Simulation summary

At the LAK level, AsIn3Sb2 (space group I-4m2) shows a calculated VBM–CBM gap of 0.3 eV. According to HSE06@PBE, an isolated sheet of GeS2 (germanium disulfide) (-1.5% in-plane uniaxial strain perpendicular to the shortest lattice vector) has a calculated VBM–CBM gap of 2.5 eV. According to LDA+SOC, an isolated sheet of MoSeTaTe3 (+0.5% in-plane uniaxial strain perpendicular to the shortest lattice vector) has a calculated VBM–CBM gap of 0.0 eV. At the GGA-PBEsol level, an isolated sheet of ordered ZrSnTe0.5S1.5Se2 shows a calculated VBM–CBM gap of 0.2 eV. According to SCAN, HgPt3 (space group Pm-3m) ((111)-plane biaxial strain: +0.8%) has a calculated VBM–CBM gap of 0.0 eV. At the HSE06@PBE level, ordered Ge0.5Si2.5N4 (space group Pm) ((001)-plane biaxial strain: -1.5%) shows a calculated VBM–CBM gap of 5.7 eV. According to DFT-LDA, C5Ta4Zr (space group C2/m) ((001)-plane biaxial strain: +1.2%) has a calculated VBM–CBM gap of 0.0 eV. According to r2SCAN+rVV10, W2Se3Te (space group P3m1) has a calculated VBM–CBM gap of 0.8 eV. According to GGA-PBEsol, ZrTiSi2 (space group Pmmm) has a calculated VBM–CBM gap of 0.0 eV. According to HSE06 hybrid DFT, Sc2CF2 (space group P-3m1) has a calculated VBM–CBM gap of 1.8 eV. In experiments on CdZnSe2 (alloy, F-43m), the band gap is 2.1 eV (experimental value quoted from Adachi's 2009 compilation). According to HSE06@PBE, CdZnSe2 (space group R3m) has a calculated VBM–CBM gap of 1.6 eV. At the GGA-PBEsol level, double perovskite LiBa2ReO6 (space group Fm-3m) shows a calculated VBM–CBM gap of 2.0 eV. When GaN (2H, P63mc) is measured, the band gap is 3.44 eV (direct). At the GLLB-SC level, GaN (space group P63/mmc) shows a calculated VBM–CBM gap of 2.0 eV. At the GW (G0W0 from PBE) level, GaNbO4 (space group Cmmm) shows a calculated VBM–CBM gap of 2.8 eV. According to HSE06@PBE, AlGaInP3 (space group P3m1) ((11-20)-plane biaxial strain: +1.5%) has a calculated VBM–CBM gap of 1.9 eV. According to GGA-PBEsol, Al2CaHfO6 (space group Imm2) (+1.2% [100] uniaxial strain) has a calculated VBM–CBM gap of 4.1 eV.